SrV3O7 (Pmmn): calculated and measured properties

Volume
- calculated, r2SCANh: 13.49 Å³/atom
- calculated, PBE+U: 14.65 Å³/atom
- calculated, r2SCAN meta-GGA: 13.53 Å³/atom
- calculated, r2SCAN+U: 13.57 Å³/atom
- calculated, HSE06 hybrid DFT: 13.95 Å³/atom
- expt.: 13.45 Å³/atom (262 K, diffraction)
- expt.: 13.38 Å³/atom (100 K, diffraction)